Computed values

HSE06 gives Ga₃Al₂P₄As (No. 160) a calculated energy band gap of 1.94 eV.
PET-MAD-S 1.6 (machine-learned potential) predicts that CaAu4As2 (R-3m) (remark: without LO-TO splitting) has a highest optical phonon frequency at Γ of 174 cm-1.
r²SCAN predicts that PdAg (Pmmn) has a lattice parameter a of 2.824 Å, a b-axis length of 4.021 Å, a lattice constant c of 5.633 Å, a calculated density of 11.12 g/cm^3 and a ⟨d_NN⟩ of 2.775 Å.
HSE06 gives NaSnF₂Cl (No. 11) a lattice parameter a of 6.301 Å, a b-axis length of 3.956 Å, a lattice constant c of 8.050 Å, a calculated density of 3.625 g/cm^3, a ⟨d_NN⟩ of 2.316 Å and a conventional unit-cell parameter β of 100.8 °.
HSE06 gives Y₂AgZn₄Ga₃ (No. 115) (remark: without LO-TO splitting) a highest optical phonon frequency at Γ of 253 cm-1.
PBEsol gives Co₂Au₃In₂Bi (No. 25) (pressure: 8 GPa) an average volume per atom of 17.1 Å^3/atom.
BEEF-vdW predicts that PtAgIr6 (P4/mmm) has a calculated energy band gap of 0.00 eV.
LAK predicts that In2B2Al3As7 (R3m) has an optical reflectivity at a wavelength of 589 nm of 31.46 %, a n at 589 nm of 3.511, an extinction coefficient k at 589 nm of 0.374, a n at 193 nm of 1.464 and an extinction coefficient k at 193 nm of 2.685.
HSE06 predicts that BaSr3Pt4Te4 (C2/m) (+1% uniaxial strain along [010]) has an average volume per atom of 27.2 Å^3/atom.
BEEF-vdW predicts that Sc₅Mn₄Pd (No. 123) has a DOS within ~0.2 eV of E_F of 1.543 states/eV per atom, a spin polarization ratio near the Fermi energy of -55.56 % and a maximum local spin moment of 3.370 μB.
LDA predicts that InSiO₃ (No. 162) (-1% strain applied along the [11̄00] axis) has a hole effective mass (harmonic mean over directions) of 1.001 m₀.
PBEsol gives TaVCo₆ (No. 25) an E_f of -0.17 eV atom⁻¹.
MS0 predicts that IrGa₂O₆ (No. 58) has a DOS within ~0.4 eV of E_F of 0.461 states/eV per atom.
optB88-vdW+U predicts that ZnMnO₂F₂ (No. 65) has a total magnetic moment per atom of 0.50 μB/atom.
vdW-DF3-opt1 predicts that ScPt₂Ga₇ (No. 139) has a DOS within ~0.2 eV of E_F of 0.283 states/eV per atom.
rev-vdW-DF2 predicts that BiNS₂F₆ (No. 65) (under +1.5% shear between [100] and [010]) has a calculated smallest valence-to-conduction band gap at the same k-point of 1.437 eV.
PBE0@PBE predicts that Hg₃Mg₅S₇Se (No. 156) (under biaxial strain of -2% in the (0001) plane) has a calculated smallest valence-to-conduction band gap at the same k-point of 2.168 eV.
LDA gives Cd₂SnGeAs₄ (No. 121) (remark: doubtful: it includes the strain energy of another functional's geometry) an E_f of -0.02 eV atom⁻¹.
MACE-MPA-0 (machine-learned potential) predicts that BaSn₅ (No. 191) has an E_f of -0.31 eV atom⁻¹.
PBEsol predicts that TiFe₂Ga (No. 225) (under biaxial strain of -1.5% in the (001) plane) has a total magnetic moment per atom of 0.22 μB/atom.
r2SCAN+rVV10 predicts that Cu2MoSe4 (Ama2) has an average volume per atom of 19.8 Å^3/atom.
r²SCAN predicts that ferroelectric LiTaO₃ (No. 161) (under uniaxial strain of +2% in the [11̄00] direction, other dimensions fixed) has a m_e* of 0.94 m₀.
PBEsol gives TlAuCdS2 (P2/c) (on the lattice of TlAgCdS2) a bulk elastic modulus of 28 GPa.
HSE06+D3 predicts that CS₂ (No. 205) (pressure: 2 GPa) has a calculated density of 1.793 g/cm^3, a ⟨d_NN⟩ of 1.538 Å and a minimum pair distance r_min around C sites of 1.538 Å. Experiment gives CS2 (phase not stated) at ambient pressure a density of 1.5539 g/cm³ (157.5 K).
PBEsol predicts that Ca₂Lu₂O₅ (No. 123) (remark: without LO-TO splitting) has a highest optical phonon frequency at Γ of 744 cm-1.
r²SCAN gives MnB (No. 63) (under biaxial strain of +1% in the (001) plane) a total magnetic moment per atom of 1.08 μB/atom. When unstrained MnB (Cmcm) is measured, the saturation moment per atom is 0.77 μB (10 K, vibrating-sample magnetometry).
HSEsol predicts that V₈Cr (No. 139) has a calculated energy band gap of 0.00 eV.
SCAN+rVV10 predicts that ZnAs₂ (No. 205) has a DOS within ~0.4 eV of E_F of 0.503 states/eV per atom.
SevenNet-0 (machine-learned potential) gives Rb₄TlH₅ (No. 166) a lowest zone-center optical phonon frequency (negative if imaginary) of -182.8 cm-1.
rVV10 predicts that XeC₂O₄F₂ (No. 12) (under biaxial strain of -4.5% in the (100) plane) has an average volume per atom of 16.2 Å^3/atom.
HSE06 predicts that Cs₄Au₂AsP (No. 38) (-2.4% strain applied along the [100] axis) (remark: doubtful) has a m_e* of 0.41 m₀.
r2SCANh predicts that C3H5AuClN (P21/m) has a calculated energy band gap of 4.45 eV.